Computed values

crystal; symmetry; case; method; result; measured
WMoSe4; #187; neutral missing Se atom (next to 3 W), cell size N_atoms = 24; DFT-HSE06; "calculated widest gap in the density of states around EF 1.077 eV; calculated energy of the lowest unoccupied state relative to the highest occupied state 1.077 eV"; Mo0.5W0.5Se2 (monolayer, P63/mmc): optical gap 1.65 eV (monolayer, 12 K, photoluminescence)
tetragonal scheelite BiVO4; -; -; DFT-PBE; "calculated widest gap in the density of states around EF 2.103 eV; calculated energy of the lowest unoccupied state relative to the highest occupied state 2.103 eV"; -
CdZn2In2O6; #160; Mg atom occupying a Zn lattice site (site 1 of 2), 1 in every 8 substituted; DFT-HSE06; "calculated widest gap in the density of states around EF 1.984 eV; calculated energy of the lowest unoccupied state relative to the highest occupied state 1.984 eV"; -
Li3PS4; #121; neutral missing S atom, cell size N_atoms = 32; DFT-r2SCAN; "calculated widest gap in the density of states around EF 2.593 eV; calculated energy of the lowest unoccupied state relative to the highest occupied state 2.593 eV"; -
GaAlN2; #31; -; DFT-HSE06; "calculated widest gap in the density of states around EF 4.279 eV; calculated energy of the lowest unoccupied state relative to the highest occupied state 4.279 eV"; -
MgZnSn2O6; #146; neutral antisite Zn on the Sn sublattice (site 2 of 2), cell size N_atoms = 40; DFT (LDA); "calculated widest gap in the density of states around EF 1.976 eV; calculated energy of the lowest unoccupied state relative to the highest occupied state 0.000 eV"; -
Ga3AsSb2; #36; -; DFT-r2SCAN; "calculated widest gap in the density of states around EF 0.206 eV; calculated energy of the lowest unoccupied state relative to the highest occupied state 0.206 eV"; -
MgZn2Se3; #156; neutral missing Mg atom, cell size N_atoms = 24; DFT-HSE06; "calculated widest gap in the density of states around EF 1.972 eV; calculated energy of the lowest unoccupied state relative to the highest occupied state 0.000 eV; net spin magnetic moment per cell 1.999 Bohr magnetons; maximum local spin moment 0.291 Bohr magnetons"; -